## Sr2MnVO6 (space group C2/m)
PBE+U results
cell volume per atom: 12.1 A^3/atom

## Hf2Zr3TiN6 (space group P3m1), ε_biax = -1.2% in the (0001) plane
GGA-PBEsol results
cell volume per atom: 11.1 A^3/atom

## Al2PAs (space group P3m1)
GFN1-xTB (tight binding) results
cell volume per atom: 21.5 A^3/atom

## Pb2ZnF6 (space group I4/mmm)
GGA-PBE results
cell volume per atom: 14.6 A^3/atom

## SiSn (space group Fm-3m)
GFN1-xTB (tight binding) results
cell volume per atom: 19.6 A^3/atom

## Ti8Mo4CN3 (space group P-3m1), P = 4 GPa
MACE-MPA-0 (machine-learned potential) results
cell volume per atom: 12.9 A^3/atom

## ScAl2N3 (space group Immm)
DFT-LDA results
cell volume per atom: 9.2 A^3/atom

## MnP-type WP (space group Pnma)
MACE-MPA-0 (machine-learned potential) results
cell volume per atom: 14.6 A^3/atom
experiment: volume 14.39 Å³/atom (diffraction)

## NiAs2O6 (space group P-31m)
WC results
cell volume per atom: 9.8 A^3/atom

## MoRu2Al (space group Fm-3m), at 9 GPa
revPBE results
cell volume per atom: 13.9 A^3/atom

## BaAg2S2 (space group P-3m1)
r2SCAN meta-GGA results
cell volume per atom: 24.3 A^3/atom
experiment: volume 23.97 Å³/atom (diffraction)

## InNbO4 (indium niobate) (space group Cmmm), ε_biax = -1% in the (001) plane
GGA-PBEsol results
cell volume per atom: 12.2 A^3/atom
experiment: unstrained InNbO4 (P2/c): volume 11.96 Å³/atom (diffraction)

## Ti2CN (space group P4/mmm), P = 2 GPa
LAK results
cell volume per atom: 10.0 A^3/atom

## InTeCl (indium telluride chloride) (space group P6_3mc)
r²SCAN+rVV10 results
cell volume per atom: 30.8 A^3/atom

## CuScO2 (copper scandium oxide) (space group P-6m2)
r2SCAN meta-GGA results
cell volume per atom: 12.2 A^3/atom
experiment: CuScO2 (P63/mmc): volume 12.77 Å³/atom (100 K, diffraction)

## CoNiAl2 (space group Pm), ε_biax = +1.6% in the (001) plane
PET-OMat-S (machine-learned potential) results
cell volume per atom: 12.7 A^3/atom

## AlAs (aluminum arsenide) (space group Pa-3)
GFN1-xTB (tight binding) results
cell volume per atom: 19.4 A^3/atom
experiment: AlAs (F-43m): volume 22.67 Å³/atom (diffraction)

## rutile tantalum dioxide
r2SCAN meta-GGA results
cell volume per atom: 11.7 A^3/atom
experiment: TaO2 (I41/a): volume 11.31 Å³/atom (diffraction)

## Li4CaCdGe2 (space group R-3m), ε_biax = -1% in the (0001) plane
GGA-PBE results
cell volume per atom: 17.9 A^3/atom

## CdMg4S5 (space group R3m)
BLYP results
cell volume per atom: 24.4 A^3/atom

## Ir2Pt2GeSi3 (space group Pm), +3% uniaxial strain along [100]
r2SCAN meta-GGA results
cell volume per atom: 15.2 A^3/atom

## MgGe2HfO5 (space group P3m1)
rVV10 results
cell volume per atom: 15.3 A^3/atom

## LaSb2 (lanthanum diantimonide) (space group Cmcm), ε_biax = +1% in the (001) plane
CHGNet 0.3.0 (machine-learned potential) results
remark: doubtful: it relaxed to a cell whose proportions differ from the given one's by over 8%
cell volume per atom: 30.5 A^3/atom

## Bi2O2Se (bismuth oxyselenide) (space group I4/mmm)
GGA-PBE results
cell volume per atom: 19.1 A^3/atom
experiment: volume 18.49 Å³/atom (diffraction)